monoclinic C6H9N3S2 (P2_1, monoclinic), +3% biaxial strain parallel to (001)
functional: rVV10
unit-cell edge length a: 6.242 angstrom
unit-cell edge length b: 7.634 angstrom
c lattice constant: 10.26 angstrom
crystallographic density Dx: 1.273 g/cm³
mean nearest-neighbor separation: 1.186 angstrom
shortest C–neighbor distance in the first coordination shell: 1.084 angstrom

monoclinic C5H13Cl3N2Zn (P2_1, monoclinic), pressure: 4 GPa
functional: HSE06+D3
unit-cell edge length a: 6.356 angstrom
unit-cell edge length b: 7.654 angstrom
c lattice constant: 9.343 angstrom
crystallographic density Dx: 2.059 g/cm³
mean nearest-neighbor separation: 1.241 angstrom
shortest N–neighbor distance in the first coordination shell: 1.021 angstrom
expt.: C5H13Cl3N2Zn (P21): a = 7.038, b = 8.117, c = 9.754 Å (293 K, X-ray diffraction, on the paper's own axes)

trigonal Co2Pt (P-3m1, trigonal), -1% biaxial strain parallel to (0001)
functional: PBEsol
unit-cell edge length a: 2.588 angstrom
c lattice constant: 6.266 angstrom
crystallographic density Dx: 14.29 g/cm³
mean nearest-neighbor separation: 2.460 angstrom
shortest Co–neighbor distance in the first coordination shell: 2.395 angstrom
distance from cobalt to the furthest atom in its first coordination sphere: 2.657 angstrom

orthorhombic CsErCdTe3 (Cmcm, orthorhombic)
functional: PBEsol
unit-cell edge length a: 4.398 angstrom
unit-cell edge length b: 16.97 angstrom
c lattice constant: 11.58 angstrom
crystallographic density Dx: 6.114 g/cm³
mean nearest-neighbor separation: 3.010 angstrom
shortest Cd–neighbor distance in the first coordination shell: 2.776 angstrom
expt.: a = 4.463, b = 16.812, c = 11.706 Å (293 K, diffraction, on the paper's own axes), density 6.016 g/cm³ (orthorhombic, X-ray density)

tetragonal ordered Zr0.5Ti0.5GeO4 (I-4, tetragonal)
functional: HSE06
unit-cell edge length a: 4.770 angstrom
c lattice constant: 10.42 angstrom
crystallographic density Dx: 5.778 g/cm³
mean nearest-neighbor separation: 1.817 angstrom
shortest Zr–neighbor distance in the first coordination shell: 2.095 angstrom
distance from zirconium to the furthest atom in its first coordination sphere: 2.279 angstrom

Na2HgSnSSe3 (Cm)
functional: PBEsol
unit-cell edge length a: 7.849 angstrom
unit-cell edge length b: 8.262 angstrom
c lattice constant: 6.927 angstrom
crystallographic density Dx: 4.937 g/cm³
mean nearest-neighbor separation: 2.612 angstrom
cell angle beta (conventional cell): 108.2 degrees

orthorhombic NaIn2Br3 (Immm, orthorhombic), Immm configuration
functional: HSE06
unit-cell edge length a: 4.436 angstrom
unit-cell edge length b: 6.482 angstrom
c lattice constant: 14.20 angstrom
crystallographic density Dx: 4.005 g/cm³
mean nearest-neighbor separation: 3.122 angstrom

tetragonal PbCdF4 (P4/mmm, tetragonal)
functional: HSE06
unit-cell edge length a: 3.988 angstrom
c lattice constant: 5.774 angstrom
crystallographic density Dx: 7.155 g/cm³
mean nearest-neighbor separation: 2.419 angstrom
shortest F–neighbor distance in the first coordination shell: 2.397 angstrom
distance from fluorine to the furthest atom in its first coordination sphere: 2.820 angstrom